Calculated properties

HSE06+D3(BJ) predicts that CrIrSe (Cmcm) (on the lattice of CrIrTe) (remark: without LO-TO splitting) has a highest-frequency Γ mode without LO–TO splitting of 371 cm^-1.
LDA gives Al2Se5 (C2/m) (-1% uniaxial strain along [010]) (remark: without LO-TO splitting) a highest-frequency Γ mode without LO–TO splitting of 450 cm^-1.
HSE06 predicts that hcp In (P63/mmc) (started as Cmcm) has a computed energy band gap of 0.00 eV. Experimentally, In (I4/mmm) has a band gap of 0 eV (a metal, no gap).
PET-OMat-S (machine-learned potential) gives BaNiCu2 (R3m) a mean atomic volume of 21.0 A^3/atom.
MACE-MPA-0 (machine-learned potential) predicts that Li2TiTeO6 (R3, no. 146) has a bulk modulus B of 73 GPa.
r2SCAN gives In3GaP3Sb (Pmm2, no. 25) a wavenumber of the lowest-lying optical phonon at the Brillouin zone centre (negative if imaginary) of 44.37 cm^-1.
SCAN predicts that Sr3CaSe8 (P2) (remark: doubtful) has a CBM effective mass of 0.19 m₀.
PBEsol gives CdInSbSe (R3m, no. 160) (remark: without LO-TO splitting) a highest-frequency Γ mode without LO–TO splitting of 186 cm^-1.
r2SCAN-L predicts that Hf4SbC2As (P-6m2, no. 187) has a mean atomic volume of 16.6 A^3/atom.
PBEsol predicts that Zr2CAs (R3m, no. 160) has a resistivity ρ at 300 K of 56.3 μΩ·cm.
r2SCAN gives FePd2Cu (P4/mmm, no. 123) (uniaxial strain ∥ [001]: +1.5%) a density of states within about 0.2 eV of the Fermi energy of 0.561 states/eV per atom, an average vF of 5.225 10⁵ m/s, a spin polarisation of the electronic states near the Fermi level of -53.68 % and a maximum local spin moment of 3.352 μB.
PBEsol predicts that Rb2TlCO3F (P21/m) (remark: doubtful) has a hole effective mass mh* harmonically averaged over directions of 4.744 m₀.
HSE06 predicts that KIrS2 (R3m, no. 160) has a computed energy band gap of 2.31 eV.
r2SCAN gives RbLiZnS2 (I-4m2) a crystallographic density Dx of 3.416 g/cm³, a mean distance to the closest neighbouring atom of 2.612 Å, a unit-cell edge length a of 3.985 Å, a unit-cell parameter c of 13.59 Å and a ⟨d⟩ from the S site to its 4 NNs of 2.391 Å.
PBEsol predicts that Cu2ZnSnSe2Te2 (Fmm2) has an elastic Debye temperature θD of 224.4 K.
GFN1-xTB (tight binding) gives monoclinic gallia ((001) in-plane biaxial strain of +1%) a mean atomic volume of 11.3 A^3/atom. As measured, unstrained Ga2O3 (C2/m) has a volume of 10.44 Å³/atom (273 K, diffraction).
PBEsol gives Rb2KAu3Bi2 (R-3m, no. 166) (under 3 GPa) a volume change of -10.72 %.
r2SCAN gives zinc-blende GeC (F-43m) a GH of 161.5 GPa, a Young's modulus (Voigt–Reuss–Hill average) of 377.4 GPa, a C11 of 343.5 GPa, a C12 of 112.7 GPa, a C44 of 202.4 GPa and a maximum zone-centre vibrational frequency of the computational cell of 760.8 cm^-1.
PET-OMat-S (machine-learned potential) gives CoPt2Pd (P4/mmm) a mean atomic volume of 14.4 A^3/atom.
PET-MAD-S 1.6 (machine-learned potential) gives gray tin (elemental tin) ((111) in-plane biaxial strain of -1%) a strain energy per atom of 1.768 meV per atom and a mean in-plane stress σ∥ (positive = tensile) of -0.812 GPa.
mBEEF predicts that Sr2OPo (P4/nmm, no. 129) has a hole effective mass mh* harmonically averaged over directions of 0.720 m₀.
vdW-DF3-opt2 predicts that K2HfWO6 (Fm-3m) has a computed energy band gap of 2.05 eV.
rVV10 gives ordered Ga0.5Al0.5S (P-6m2, no. 187) a wavenumber of the lowest-lying optical phonon at the Brillouin zone centre (negative if imaginary) of 27.33 cm^-1.
LDA gives 1T-silicon ditelluride (lattice parameters set to AsTe2 values) a density of states within about 0.2 eV of the Fermi energy of 0.561 states/eV per atom.